Computed values

At the r2SCAN level, VRu2Zn (Fm-3m, #225) (at 10 GPa) shows a lattice constant a of 5.889 Å, a density of 10.36 g/cm³, a mean distance to the nearest neighbour of 2.550 Å and a mean distance from the V site to its 8 nearest neighbours of 2.550 Å.
According to r2SCAN, KAuO2 (Cmcm, #63) has a lattice constant a of 4.232 Å, a lattice constant b of 11.99 Å, a lattice constant c of 6.009 Å, a density of 5.839 g/cm³, a mean distance to the nearest neighbour of 2.172 Å and a shortest distance from O to its first shell of neighbours of 2.006 Å. In experiments on KAuO2 (Pmmm), the density is 7.06 g/cm³ (X-ray powder diffraction).
At the r2SCAN+D3(BJ) level, Zr3SSe5 (P3m1, #156) (at 4 GPa) shows a lattice constant a of 3.699 Å, a lattice constant c of 17.39 Å, a density of 5.645 g/cm³, a mean distance to the nearest neighbour of 2.635 Å, a shortest distance from Zr to its first shell of neighbours of 2.544 Å and a longest distance from Zr to its first shell of neighbours of 2.673 Å.
At the r2SCAN level, CaHf2Ir2 (Fmmm, #69) shows a lattice constant a of 6.281 Å, a lattice constant b of 6.284 Å, a lattice constant c of 11.12 Å, a density of 11.83 g/cm³, a mean distance to the nearest neighbour of 2.783 Å and a mean distance from Hf to its 4 nearest neighbours of 2.672 Å.
According to r2SCAN, Na2TiF6 (P-31m, #162) has a lattice constant a of 5.353 Å, a lattice constant c of 4.619 Å, a density of 3.011 g/cm³ and a mean distance to the nearest neighbour of 1.967 Å. Experimentally, Na2TiF6 (hexagonal, P-3m1) has a density of 2.78 g/cm³.
At the r2SCAN level, Mg2C3 (C2/m) shows a lattice constant a of 4.763 Å, a lattice constant b of 4.669 Å, a lattice constant c of 5.008 Å, a density of 2.604 g/cm³, a mean distance to the nearest neighbour of 1.687 Å and a β of the conventional cell of 104.2 °. Measurements on it find a = 4.831, b = 4.7 Å (synchrotron powder X-ray diffraction, on the paper's own axes) and a density of 2.58 g/cm³ (β, monoclinic).
At the r2SCAN level, ThSi2-type YSi2 (+0.5% biaxial strain in the (001) plane) shows a lattice constant a of 3.997 Å, a lattice constant c of 14.45 Å, a density of 4.175 g/cm³, a mean distance to the nearest neighbour of 2.586 Å, a shortest distance from Y to its first shell of neighbours of 3.068 Å and a longest distance from Y to its first shell of neighbours of 3.138 Å. Measurements on unstrained YSi2 (alpha-ThSi2 type, I41/amd) find a = 4.04, c = 13.42 Å. Measurements on unstrained YSi2 (tetragonal, I41/amd) find a density of 4.39 g/cm³ (theoretical density).
According to HSE06+D3, H5NCl2 (Imm2, #44) has a lattice constant a of 5.469 Å, a lattice constant b of 5.942 Å, a lattice constant c of 6.857 Å, a density of 1.341 g/cm³ and a mean distance to the nearest neighbour of 1.218 Å.
At the r2SCAN level, Ba2CaZn3O3S3 (R3, #146) (-4.5% biaxial strain in the (0001) plane) shows a lattice constant a of 6.507 Å, a lattice constant c of 18.52 Å, a density of 4.805 g/cm³, a mean distance to the nearest neighbour of 2.132 Å, a shortest distance from Ba to its first shell of neighbours of 2.478 Å and a longest distance from Ba to its first shell of neighbours of 2.484 Å.
According to PBEsol, Ti4ZnCoN2 (Amm2, #38) has a lattice constant a of 4.143 Å, a lattice constant b of 2.923 Å, a lattice constant c of 15.50 Å, a density of 6.085 g/cm³, a mean distance to the nearest neighbour of 2.148 Å and a shortest distance from Ti to its first shell of neighbours of 2.017 Å.
According to r2SCAN, Zn5S4Se (I-4, #82) has a lattice constant a of 8.606 Å, a lattice constant c of 5.444 Å, a density of 4.399 g/cm³ and a mean distance to the nearest neighbour of 2.344 Å.
According to r2SCAN, Ta2NbC2Si (I4mm, #107) has a lattice constant a of 3.085 Å, a lattice constant c of 17.72 Å, a density of 9.982 g/cm³ and a mean distance to the nearest neighbour of 2.262 Å.
At the r2SCAN level, InPS4 (I-4, #82) (+1.5% uniaxial strain along [001]) shows a lattice constant a of 5.701 Å, a lattice constant c of 9.182 Å, a density of 3.050 g/cm³, a mean distance to the nearest neighbour of 2.120 Å, a shortest distance from In to its first shell of neighbours of 2.499 Å and a longest distance from In to its first shell of neighbours of 2.499 Å. Experiment gives unstrained InPS4 (tetragonal, I-4) a = 5.59 Å and a density of 3.16 g/cm³.
According to r2SCAN+D3(BJ), α-HgS (-0.75% uniaxial strain along [0001]) has a lattice constant a of 4.195 Å, a lattice constant c of 9.484 Å, a density of 8.018 g/cm³, a mean distance to the nearest neighbour of 2.388 Å, a shortest distance from Hg to its first shell of neighbours of 2.388 Å and a longest distance from Hg to its first shell of neighbours of 2.388 Å. In the lab, unstrained HgS (cinnabar, P3121) shows a = 4.15, c = 9.51 Å and a density of 8.176 g/cm³ (298 K, artificial).
At the r2SCAN level, fluorite CdF2 (Fm-3m) (-0.75% uniaxial strain along [111]) shows a lattice constant a of 5.401 Å, a density of 6.341 g/cm³, a mean distance to the nearest neighbour of 2.327 Å, a shortest distance from Cd to its first shell of neighbours of 2.327 Å, a longest distance from Cd to its first shell of neighbours of 2.343 Å and a mean transverse strain of 0.302 %. As measured, unstrained CdF2 (Fm-3m) has a density of 6.33 g/cm³ (298 K). As measured, unstrained CdF2 (fluorite, Fm-3m) has a = 5.4 Å (298 K).
According to r2SCAN, CaRh2TlSi (I4mm, #107) (at 5 GPa) has a lattice constant a of 4.143 Å, a lattice constant c of 10.79 Å, a density of 8.578 g/cm³ and a mean distance to the nearest neighbour of 2.541 Å.
According to r2SCAN, CrRu3 (Pm-3m, #221) (remark: doubtful: the cells may be in different spin or electronic states, so their differences needn't come from the stated change) has a lattice constant a of 3.742 Å, a density of 11.26 g/cm³, a mean distance to the nearest neighbour of 2.646 Å and a mean distance from Ru to its 12 nearest neighbours of 2.646 Å.
At the PBEsol level, Ba2IrBiO6 (P-1, #2) shows a lattice constant a of 5.919 Å, a lattice constant b of 5.926 Å, a lattice constant c of 5.970 Å, a density of 8.528 g/cm³ and a mean distance to the nearest neighbour of 2.147 Å.
At the r2SCAN level, CrB-type NbB (-1.6% biaxial strain in the (001) plane) shows a lattice constant a of 3.246 Å, a lattice constant b of 8.604 Å, a lattice constant c of 3.194 Å, a density of 7.724 g/cm³, a mean distance to the nearest neighbour of 2.146 Å and a shortest distance from B to its first shell of neighbours of 1.897 Å. Measurements on NbB (Cmcm) find a = 3.298, b = 8.724, c = 3.166 Å (diffraction, on the paper's own axes). Measurements on unstrained NbB (Cmcm) find a density of 7.5 g/cm³ (theoretical (X-ray) density).
At the r2SCAN level, Ga2PSb (R3m, #160) shows a lattice constant a of 4.097 Å, a lattice constant c of 20.15 Å, a density of 4.968 g/cm³ and a mean distance to the nearest neighbour of 2.438 Å.
According to r2SCAN, Au2AgNiIn2 (C2) (+2% biaxial strain in the (010) plane) has a lattice constant a of 9.168 Å, a lattice constant b of 5.191 Å, a lattice constant c of 5.428 Å, a density of 11.78 g/cm³, a mean distance to the nearest neighbour of 2.654 Å and a shortest distance from Au to its first shell of neighbours of 2.610 Å.
At the r2SCAN level, MoSi2-type Ti2Pd shows a lattice constant a of 3.103 Å, a lattice constant c of 9.926 Å, a density of 7.025 g/cm³ and a mean distance to the nearest neighbour of 2.732 Å. As measured, it has a = 3.09, c = 10.084 Å (C11b).
According to HSE06, Fr2CuAgO4 (Amm2, #38) has a lattice constant a of 5.700 Å, a lattice constant b of 5.521 Å, a lattice constant c of 12.47 Å, a density of 5.766 g/cm³, a mean distance to the nearest neighbour of 2.139 Å and a shortest distance from O to its first shell of neighbours of 1.823 Å.
According to r2SCAN, SrB2PtO6 (R-3) (at 4 GPa) has a lattice constant a of 4.836 Å, a lattice constant c of 16.56 Å, a density of 5.946 g/cm³, a mean distance to the nearest neighbour of 1.544 Å, a shortest distance from Sr to its first shell of neighbours of 2.471 Å and a longest distance from Sr to its first shell of neighbours of 2.471 Å.